{"compound": "BiSb3O6", "space_group": "Cm", "method": "rev-vdW-DF2", "cell volume per atom [Å³ per atom]": 18.0}
{"compound": "Ta4NiH5", "space_group": "I-4m2", "method": "DFT (r2SCAN)", "cell volume per atom [Å³ per atom]": 9.5}
{"compound": "LaTaF₈", "space_group": "P422, tetragonal", "method": "DFT (r2SCAN)", "cell volume per atom [Å³ per atom]": 12.5}
{"compound": "Cs₂SrCl₄", "space_group": "Pbam, orthorhombic", "method": "r²SCAN+rVV10", "cell volume per atom [Å³ per atom]": 36.9}
{"compound": "CsScO₂", "space_group": "P6₃/mmc, hexagonal", "method": "DFT (r2SCAN)", "cell volume per atom [Å³ per atom]": 16.1}
{"compound": "Zr₄RhPd", "space_group": "I422, tetragonal", "method": "DFT (r2SCAN)", "cell volume per atom [Å³ per atom]": 19.9}
{"compound": "ScSiH", "space_group": "Cmcm, orthorhombic", "method": "r²SCAN+rVV10", "cell volume per atom [Å³ per atom]": 12.4}
{"compound": "beta-SbO2", "space_group": "C2/c", "method": "r²SCAN+D4", "cell volume per atom [Å³ per atom]": 12.7, "lab value": "volume 12.66 Å³/atom (diffraction)"}
{"compound": "TlAsTe₂", "space_group": "R-3m, rhombohedral", "method": "HSE06+D3", "cell volume per atom [Å³ per atom]": 28.5}
{"compound": "TlTa₂Te₄", "space_group": "R-3m, rhombohedral", "method": "r²SCAN+rVV10", "cell volume per atom [Å³ per atom]": 28.8}
{"compound": "KWO₂N", "space_group": "Pma2, orthorhombic", "method": "r²SCAN+rVV10", "cell volume per atom [Å³ per atom]": 12.4}
{"compound": "WSeBr₄", "space_group": "Cc, monoclinic", "method": "DFT (r2SCAN)", "cell volume per atom [Å³ per atom]": 33.9}
{"compound": "Na₂Ti₂Sb₂O", "space_group": "I4/mmm, tetragonal", "method": "r²SCAN+rVV10", "cell volume per atom [Å³ per atom]": 20.2, "lab value": "volume 20.40 Å³/atom (diffraction)"}
{"compound": "LiSrSb", "space_group": "Pnma, orthorhombic", "method": "r²SCAN+rVV10", "cell volume per atom [Å³ per atom]": 27.1, "lab value": "volume 27.29 Å³/atom (diffraction)"}
{"compound": "La3GaN", "space_group": "R-3c", "method": "DFT (PBEsol)", "cell volume per atom [Å³ per atom]": 24.9}
{"compound": "Ca₄Ni₇Ge₆", "space_group": "Im-3m, cubic", "method": "DFT (r2SCAN)", "cell volume per atom [Å³ per atom]": 16.2}
{"compound": "Sr₂Pd₄P₃", "space_group": "I-4m2, tetragonal", "method": "DFT (r2SCAN)", "cell volume per atom [Å³ per atom]": 19.0}
{"compound": "SrSnTeO₆", "space_group": "P312, trigonal", "method": "hybrid DFT (HSE06)", "cell volume per atom [Å³ per atom]": 14.6}
{"compound": "CsRu₂Sb₂", "space_group": "I4/mmm, tetragonal", "method": "DFT (r2SCAN)", "cell volume per atom [Å³ per atom]": 28.4}
{"compound": "AgScSe₂", "space_group": "P6₃mc, hexagonal", "method": "r²SCAN+rVV10", "cell volume per atom [Å³ per atom]": 23.5}
{"compound": "KAuZn", "space_group": "P4/nmm, tetragonal", "method": "DFT (r2SCAN)", "cell volume per atom [Å³ per atom]": 26.6}
{"compound": "SrAuSn₃", "space_group": "P4/nmm, tetragonal", "method": "DFT (r2SCAN)", "cell volume per atom [Å³ per atom]": 28.1}
{"compound": "NaMg₄GaP₄", "space_group": "C2/m, monoclinic", "method": "LAK", "cell volume per atom [Å³ per atom]": 19.9}
{"compound": "La₃PbH", "space_group": "Pm-3m, cubic", "method": "DFT (r2SCAN)", "cell volume per atom [Å³ per atom]": 26.9}